Simulation summary

DFT (PBEsol) predicts that cubic Ti7InN2 [Fm-3m] (remark: without LO-TO splitting) has a top zone-centre optical mode of 616 cm^-1.

DFT (PBEsol) predicts that rhombohedral ordered Mg0.5Zn0.5Se0.5Te0.5 [R3m] ((0001) in-plane biaxial strain of +1.6%) has a lowest q = 0 optical phonon frequency ν_opt (minus sign if imaginary) of 47.89 cm^-1.

Measurements on unstrained BP (F-43m) find a volume of 11.68 Å³/atom (diffraction). PET-OMAD-S (machine-learned potential) gives wurtzite BP ((0001) in-plane biaxial strain of -1%) a V/N of 11.4 Å³/atom.

DFT (PBEsol) gives Ti4C3N [P4/mmm] a V/N of 9.7 Å³/atom.

r2SCAN meta-GGA predicts that B5PAs2Sb2 [Imm2] has an electron effective mass of 0.37 m_0.

r2SCAN meta-GGA gives orthorhombic B5P2As2Sb [Imm2] (remark: without LO-TO splitting) a top zone-centre optical mode of 767 cm^-1.

DFT (PBEsol) gives KRbBr2F2 [I4mm] a one-third of the trace of the high-frequency dielectric tensor of 2.853, a directionally averaged long-wavelength refractive index of 1.689 and a birefringence (ne − no) of 0.432.

HSE06 hybrid DFT predicts that monoclinic CrGaNb2O8 [C2/m] has a magnetic moment of 0.25 μB/atom.

PET-MAD-S 1.6 (machine-learned potential) predicts that triclinic GaAsSSe3 [P1] (remark: without LO-TO splitting) has a top zone-centre optical mode of 375 cm^-1.

TPSS gives L10 AuCu [P4/mmm] (+1% uniaxial deformation along [110]) a density of states N(E) averaged over approximately EF ± 0.2 eV of 0.302 states/eV per atom, a mean Fermi velocity ⟨vF⟩ of 9.556 10⁵ m/s, an E_strain of 0.288 meV atom⁻¹ and an axial stress under uniaxial loading (tensile positive) of 0.808 GPa.

PET-OMat-S (machine-learned potential) predicts that TaNbPt2Pd8 [C2/m] has a lowest q = 0 optical phonon frequency ν_opt (minus sign if imaginary) of 68.29 cm^-1.

HSE06 hybrid DFT gives hexagonal Ti4C2GeCd [P-6m2] a density of states N(E) averaged over approximately EF ± 0.2 eV of 0.298 states/eV per atom.

optPBE-vdW gives cubic CaPb3F8 [Pm-3m] a hole eff. mass (directional harmonic avg.) of 2.549 m_0, a VRH shear modulus G of 25.26 GPa, an aggregate Young's modulus Y (VRH) of 67.73 GPa, a highest Gamma-point phonon wavenumber of the calculated cell of 338.8 cm^-1, a formation energy referenced to the Fm-3m phases of CaF2 and PbF2 of 13.34 meV atom⁻¹ and a Hill-averaged Poisson ratio of 0.341.

SevenNet-0 (machine-learned potential) gives orthorhombic BiNbO4 [Cmc21] a lowest q = 0 optical phonon frequency ν_opt (minus sign if imaginary) of -84.06 cm^-1.

r2SCAN meta-GGA gives orthorhombic ordered Mg0.6Zn0.4Se0.4Te0.6 [Imm2] (constrained to the Cd3Zn2Se2Te3 lattice) a calculated minimum direct band gap of 2.097 eV.

HSE06 hybrid DFT gives Hf3ZrO8 [P-43m] a calculated minimum direct band gap of 6.035 eV.

HSE06 hybrid DFT predicts that Sc2RuAl [Fm-3m] (on the lattice of Sc2RuCo) has a calculated energy gap of 0.00 eV.

DFT (PBEsol) gives orthorhombic Pt2Ge3SeTe4 [Imm2] (remark: without LO-TO splitting) a top zone-centre optical mode of 156 cm^-1.

DFT (PBEsol) predicts that hexagonal InTi5 [P-6m2] (under 10 GPa) has a V/N of 16.3 Å³/atom.

HSE06 hybrid DFT gives orthorhombic WGeSi [Cmmm] a density of states N(E) averaged over approximately EF ± 0.2 eV of 0.069 states/eV per atom, a VRH shear modulus G of 192.9 GPa, an aggregate Young's modulus Y (VRH) of 447.6 GPa, a Hill-averaged Poisson ratio of 0.160, a polycrystalline longitudinal sound velocity of 6.545 km s⁻¹ and a polycrystalline transverse sound velocity of 4.163 km s⁻¹.

DFT-LDA gives Ga4AlP5 [I-4] (remark: doubtful: it includes the strain energy of another functional's geometry) a formation energy per atom of -0.44 eV per atom.

r2SCAN meta-GGA gives cubic In2Ge2Te7 [Fd-3m] (remark: without LO-TO splitting) a top zone-centre optical mode of 148 cm^-1.

r2SCAN meta-GGA predicts that cubic Co2Si [Fm-3m] ((001) in-plane biaxial strain of -1%) has a lowest q = 0 optical phonon frequency ν_opt (minus sign if imaginary) of 239.9 cm^-1.

vdW-DF-cx predicts that rhombohedral Sr2PdAg [R3m] has a density of states N(E) averaged over approximately EF ± 0.2 eV of 0.611 states/eV per atom and a mean Fermi velocity ⟨vF⟩ of 4.806 10⁵ m/s.

rVV10 gives ZrNb2ReS8 [P3m1] (-0.8% biaxial strain in the (0001) plane) a lowest q = 0 optical phonon frequency ν_opt (minus sign if imaginary) of 14.41 cm^-1.

Measurements on unstrained Au (Fm-3m) find a volume of 16.88 Å³/atom (293 K, diffraction). r2SCAN meta-GGA gives face-centered cubic Au ((111) in-plane biaxial strain of -3%) a V/N of 17.2 Å³/atom.

HSE06 hybrid DFT predicts that monoclinic TiW2NbC2 [Pm] has a formation energy per atom of -0.47 eV per atom.

PET-OMAD-S (machine-learned potential) gives Sr3Ag2Mg2P4 [P-3m1] (+2% biaxial strain in the (10-10) plane, other dimensions held) an E_strain of 7.133 meV atom⁻¹ and a mean in-plane stress (negative in compression) of 2.414 GPa.

DFT (PBEsol) predicts that CdHgZn2S4 [R3m] (remark: doubtful) has a one-third of the trace of the high-frequency dielectric tensor of 7.413, a κl,avg (300 K) of 2.132 W/mK, a phonon thermal conductivity perpendicular to the c-axis at room temperature of 2.633 W/mK, a c-axis κ_lat at room temperature of 1.132 W/mK, an average lattice thermal conductivity of the isotopically pure crystal at room temperature of 2.174 W/mK and a directionally averaged long-wavelength refractive index of 2.723.

r2SCAN+D3(BJ) gives tetragonal Au2ZrAl [P4/mmm] a V/N of 17.4 Å³/atom.

HSE06 hybrid DFT predicts that orthorhombic Sr4NiPtCu2P4 [Imm2] ((001) in-plane biaxial strain of +2%) has a V/N of 21.4 Å³/atom.

mBEEF predicts that NiAs-type PtSn [P63/mmc] ((11-20) plane strained biaxially by +1.6%, remaining dimensions unchanged) has a density of states N(E) averaged over approximately EF ± 0.2 eV of 0.355 states/eV per atom, a mean Fermi velocity ⟨vF⟩ of 10.06 10⁵ m/s, an E_strain of 9.139 meV atom⁻¹ and a mean in-plane stress (negative in compression) of 4.750 GPa.